{"formula": "orthorhombic LiO3Sb", "sg": "Fddd, no. 70", "xc": "hybrid DFT (HSE06)", "calculated E_g [eV]": 4.64}
{"formula": "ThNI", "sg": "P4/nmm", "xc": "hybrid DFT (HSE06)", "calculated E_g [eV]": 3.72}
{"formula": "monoclinic BGeInO5", "sg": "C2/c, no. 15", "xc": "hybrid DFT (HSE06)", "calculated E_g [eV]": 4.55}
{"formula": "monoclinic K3Mo2NaO8", "sg": "C2/c, no. 15", "xc": "DD-r2SCANH with spin-orbit coupling", "calculated E_g [eV]": 8.18}
{"formula": "cubic MgO6Pb2W", "xc": "HSE06 with spin-orbit coupling", "calculated E_g [eV]": 3.42}
{"formula": "Cs3GaF6", "sg": "C2/m", "xc": "DFT (r2SCAN)", "calculated E_g [eV]": 6.95}
{"formula": "rhombohedral Cu7La4O21Sr3", "sg": "R3, no. 146", "xc": "DFT (r2SCAN)", "calculated E_g [eV]": 0.00}
{"formula": "scotlandite (O3PbS)", "xc": "G0W0 with spin-orbit coupling", "calculated E_g [eV]": 4.65}
{"formula": "rhombohedral BeI12Zr6", "sg": "R-3, no. 148", "xc": "hybrid DFT (HSE06)", "calculated E_g [eV]": 1.40}
{"formula": "rhombohedral CdCl2", "sg": "R-3m, no. 166", "experiment": "band gap 6.4 eV (single crystal, near-normal-incidence reflectance)", "xc": "HSE06+D3", "calculated E_g [eV]": 4.92}
{"formula": "ThIrIn", "sg": "P-62m", "xc": "DFT (r2SCAN)", "calculated E_g [eV]": 0.00}
{"formula": "tetragonal BeLi2S2", "sg": "P-4m2, no. 115", "xc": "hybrid DFT (HSE06)", "calculated E_g [eV]": 3.67}
{"formula": "orthorhombic Ag11Sb", "sg": "Cmcm, no. 63", "xc": "DFT (r2SCAN)", "calculated E_g [eV]": 0.00}
{"formula": "trigonal F3InSn", "sg": "P-3, no. 147", "xc": "hybrid DFT (HSE06)", "calculated E_g [eV]": 3.11}
{"formula": "sphalerite (SZn)", "experiment": "band gap 3.7 eV (sphalerite, 0 K)", "xc": "DD-RSH-CAM with spin-orbit coupling", "calculated E_g [eV]": 4.05}
{"formula": "monoclinic MgWO4·H2O", "sg": "C2/c, no. 15", "xc": "DD-r2SCANH with spin-orbit coupling", "calculated E_g [eV]": 8.62}